CdI2-type MgI$_2$, neutral Mg vacancy (V$_\text{Mg}$), 27-atom supercell | LDA (remark: doubtful) | total magnetization of the cell 0.000 μB
fcc Pb | PBEsol | average volume per atom 30.0 Å^3/atom; vs lab value: volume 30.33 Å³/atom (diffraction)
B1 ZnO | PBEsol | average volume per atom 9.7 Å^3/atom; vs lab value: ZnO (P63mc): volume 11.90 Å³/atom (293 K, diffraction)
HfTiS4 in Pc, P substituting for S (site 4 of 4), 1 in 16 | r2SCAN | total magnetization of the cell 1 μB | maximum spin magnetic moment on a single atom 0.258 μB